Simulation summary

We ran a learned potential, at 300 K with vibrations, on a structure that the potential relaxed and DFT didn't on ReIrSi₄ (Cmce) and found that its V(300 K) from an ML potential including phonons is 14.32 Å³/atom.
When AlSb (F-43m) is calculated with a learned potential, at 300 K with vibrations, on a structure that the potential relaxed and DFT didn't, the V(300 K) from an ML potential including phonons is 28.94 Å³/atom. Experiment gives AlSb (F-43m) a volume of 28.86 Å³/atom (diffraction).